Calculated properties

ZrGe3O8 (C222), -1% biaxial strain in the (100) plane by rigid-ion Morse (force field) -> volume per atom 11 Å³/atom
PdSiAs (F4̄3m) by LDA -> volume per atom 17 Å³/atom
Li₂NbSe₂ (P4̄m2), +1.6% biaxial strain parallel to (001) by r2SCAN -> volume per atom 21 Å³/atom
ScIn₂GaO₆ (R3), +1.5% biaxial strain parallel to (0001) by MACE-MPA-0 (machine-learned potential) -> volume per atom 12 Å³/atom
TeMo₃O₁₂ (Pm) by rVV10 -> volume per atom 13 Å³/atom
VZr₇N₈ (P3̄m1) by SevenNet-0 (machine-learned potential) -> volume per atom 12 Å³/atom
CaCdZnS₃ (P3m1), +2% biaxial strain parallel to (0001) by vdW-DF-C09 -> volume per atom 25 Å³/atom
YSc₆InN₈ (Pmm2), +0.75% biaxial strain parallel to (001) by PBE -> volume per atom 12 Å³/atom
Na₂Se (P6₃/mmc), 0.5 GPa by PBE -> volume per atom 23 Å³/atom [experiment: Na2Se (Fm-3m) at ambient pressure: volume 26.31 Å³/atom (diffraction)]
WMoSiN (Pmm2) by LDA -> volume per atom 12 Å³/atom
Li₃Co₂NbO₆ (C2/m) by PBEsol -> volume per atom 9 Å³/atom
HfVNbN₃ (Imm2), 16 GPa by MACE-MPA-0 (machine-learned potential) -> volume per atom 10 Å³/atom
AgPb₃ (I4/mmm) by PBEsol -> volume per atom 27 Å³/atom
CePd2Si2 (I4/mmm), -1.6% biaxial strain in the (001) plane by PET-OMat-S (machine-learned potential) -> volume per atom 17 Å³/atom
HfZrTiN₃ (I4mm) by PBEsol -> volume per atom 11 Å³/atom
rhombohedral SbI₃ by rev-vdW-DF2 -> volume per atom 41 Å³/atom [experiment: volume 42.20 Å³/atom (diffraction)]
CsPb₂Cl₅ (I4/mcm) by LDA -> volume per atom 28 Å³/atom [experiment: volume 30.19 Å³/atom (223 K, diffraction)]
DyTaO4 (P2/c), -3% uniaxial strain along [010] by PBEsol (remark: not the ground state) -> volume per atom 12 Å³/atom [experiment: unstrained DyTaO4 (P2/c): volume 12.36 Å³/atom (diffraction)]
ScGe₂SbTe₅ (P3m1), -1.6% [11̄00] uniaxial strain by rev-vdW-DF2 -> volume per atom 29 Å³/atom
Cu₂HgSnS₄ (I4̄2m) by PBE -> volume per atom 22 Å³/atom
YMg₃Si₂ (P6/mmm), 1.5 GPa by PET-MAD-S 1.6 (machine-learned potential) -> volume per atom 20 Å³/atom
ScVSi₂ (Pmc2₁), +4.5% [001] uniaxial strain by PBEsol -> volume per atom 15 Å³/atom
alpha-PbO (P4/nmm), -1.5% biaxial strain parallel to (001) by rev-vdW-DF2 -> volume per atom 20 Å³/atom [experiment: unstrained PbO (P4/nmm): volume 19.65 Å³/atom (30 K, diffraction)]
Zr2WVO8 (Cmmm), -0.5% biaxial strain in the (001) plane by PBEsol -> volume per atom 12 Å³/atom